DFT results

| Compound | Space group | Case | Method | Remark | Result | lab value |
|---|---|---|---|---|---|---|
| Cs3PS4 | I-43m | - | HSE | - | computed smallest direct gap 3.918 eV | - |
| ordered Sc0.75Ga0.25N | I4/mmm | lattice parameters set to Sc3InN4 values | HSE | - | computed smallest direct gap 1.717 eV | - |
| KNaBa2Br6 | R3 | under biaxial strain of -0.75% in the (0001) plane | evGW@r2SCAN | - | computed smallest direct gap 7.667 eV | - |
| Ti2Pt2GePb | R3m | - | GGA-PBEsol | - | computed smallest direct gap 1.089 eV | - |
| Ga7NAs6 | R3m | - | PBE0-1/3 | - | computed smallest direct gap 0.603 eV | - |
| AgHSe | Aem2 | under biaxial strain of +1% in the (100) plane | r2SCAN+rVV10 | - | computed smallest direct gap 1.919 eV | - |
| SnTiS2Se2 | P3m1 | - | revTPSS | - | computed smallest direct gap 0.264 eV | - |
| Pb3Bi2Se6 | R-3m | - | HSE | - | computed smallest direct gap 0.878 eV | - |
| K2InGaS4 | I-4 | - | SCAN0 | - | computed smallest direct gap 4.200 eV | - |
| double perovskite NaLa2TaO6 | - | under uniaxial strain of +3% in the [100] direction | r2SCAN+SOC | - | computed smallest direct gap 4.615 eV | - |
| wurtzite CdSe | P63mc | under biaxial strain of +2% in the (10-10) plane | B1WC | - | computed smallest direct gap 1.300 eV | unstrained CdSe (P63mc): band gap 1.7 eV (bulk) |
| SnGe4Si | Imm2 | under 1.5 GPa | QSGW | - | computed smallest direct gap 0.872 eV | - |
| AgScSiSe4 | I-4 | - | RS-DDH | - | computed smallest direct gap 2.788 eV | - |
| Cs2K2Mg4SbAs3 | I4mm | under biaxial strain of +1.5% in the (001) plane | HSE | - | computed smallest direct gap 1.671 eV; energy relative to the unstrained cell 2.212 meV/atom; mean in-plane stress, positive in tension 0.748 GPa | - |
| Cd3SnTe4 | I-42m | - | GGA-PBEsol | - | computed smallest direct gap 1.440 eV | - |
| Na2MgSiTe4 | I-42m | lattice parameters set to Na2MgSiSe4 values | HSE | - | computed smallest direct gap 1.132 eV | - |
| ordered GeS0.5Te1.5 | Cm | under biaxial strain of +1.6% in the (001) plane, other dimensions fixed | HSE06+D3(BJ) | doubtful: a control may not isolate what it is meant to, or may not be quite as described | computed smallest direct gap 0.793 eV; energy relative to the unstrained cell 3.234 meV/atom; mean in-plane stress, positive in tension 0.957 GPa | - |
| BaSeSO6 | R3 | - | HSE06+D3 | - | computed smallest direct gap 5.495 eV | - |
| ScGaN2 | P2/m | - | HSE | - | computed smallest direct gap 2.461 eV | - |
| ordered Cd0.5Hg0.5Te | R3m | - | r2SCANh | - | computed smallest direct gap 0.575 eV | - |
| SrMgHgN2 | I4mm | - | HSE | - | computed smallest direct gap 1.590 eV; hole mass (harmonic mean over directions) 0.598 m_e | - |
| Cs2PbZnF6 | Fm-3m | - | LDA | - | computed smallest direct gap 4.770 eV | - |
| InAl6N7 | R3m | under uniaxial strain of +1% in the [0001] direction | r²SCAN | - | computed smallest direct gap 1.665 eV | - |
| MgZn2O3 | Immm | - | DD-r2SCANH | - | computed smallest direct gap 5.163 eV | MgZn2O3 (alloy, P63mc): band gap 3.99 eV (film, optical transmission) |